Calculated properties

With MACE-MPA-0 (machine-learned potential), we obtain for CoGaGe [P4/nmm] a lowest ω_opt(Γ) (< 0 if imaginary) of 105.6 cm^-1. With PET-OMAD-S (machine-learned potential), we obtain for Pb₂Sn₂MgCdS₆ [C2] (remark: without LO-TO splitting) an ω_max(Γ) of 251 cm^-1. With HISS, we obtain for Pd₄Ni [I4/mmm] an electronic DOS in a window of about ±0.2 eV centered on the Fermi energy of 0.372 states/eV per atom, a spin polarisation of the electronic states near the Fermi level of -55.09 % and a largest local spin magnetic moment μ_spin of 1.452 Bohr magnetons. Experiment gives unstrained FePt3 (Pm-3m) a volume of 14.42 Å³/atom (diffraction). With PBEsol, we obtain for FePt₃ [I4/mmm] ((001) plane strained biaxially by +0.75%) a mean atomic volume of 14 Å³ per atom. Measurements on AgBi3S5 (C2/m) find a volume of 24.46 Å³/atom (diffraction). Calculations on AgBi3S5 [C2/m] with PET-MAD-S 1.6 (machine-learned potential) yield a mean atomic volume of 25 Å³ per atom. Calculations on CuAgIrBr6 [R3] (-2.4% biaxial strain in the (0001) plane) with rVV10 (remark: doubtful: the smearing may have much effect on the result) yield a spin polarisation of the electronic states near the Fermi level of -42.96 % and a largest local spin magnetic moment μ_spin of 0.314 Bohr magnetons. Calculations on LaNiAl [C2/m] with r2SCAN yield an electronic DOS in a window of about ±0.2 eV centered on the Fermi energy of 0.455 states/eV per atom, a Voigt–Reuss–Hill shear modulus of 33.69 GPa, a Young's modulus (Voigt–Reuss–Hill average) of 86.76 GPa, a VRH Poisson's ratio of 0.288, a polycrystalline longitudinal elastic wave velocity v_l of 4.356 km/s and a S-wave velocity of the polycrystalline material of 2.379 km/s. With N12-SX, we obtain for BiTe [Fm-3m] (remark: doubtful) an average band velocity magnitude at E_F of 13.45 10⁵ m/s. With HSE06, we obtain for Y6Al2O [Fm-3m] (remark: doubtful: it includes the strain energy of another functional's geometry) a ΔE_f of -0.8 eV atom⁻¹. With GAM, we obtain for Ca₂IrGaO₆ [C2/m] an electronic DOS in a window of about ±0.2 eV centered on the Fermi energy of 0.407 states/eV per atom, a spin polarisation of the electronic states near the Fermi level of -89.60 % and a largest local spin magnetic moment μ_spin of 1.045 Bohr magnetons. Calculations on NbPt₄S₆Se₄ [P3m1] with HSE06 yield an electronic DOS in a window of about ±0.4 eV centered on the Fermi energy of 0.128 states/eV per atom. With SevenNet-0 (machine-learned potential), we obtain for B₂Al₃N₃P₂ [R3m] a mean atomic volume of 11 Å³ per atom. Calculations on C5H5Br3GaN [P21/c] with DD-RSH-CAM yield a calculated energy band gap of 6.7 eV. With r2SCAN, we obtain for Nb₄Ag₃Au₅ [I4mm] an electronic DOS in a window of about ±0.4 eV centered on the Fermi energy of 0.452 states/eV per atom. With HSE06, we obtain for InMoIr2 [P4/mmm] (remark: without LO-TO splitting) an ω_max(Γ) of 253 cm^-1. With LDA, we obtain for CoAgAl₂ [Fm-3m] (remark: doubtful: it includes the strain energy of another functional's geometry) a ΔE_f of -0.2 eV atom⁻¹.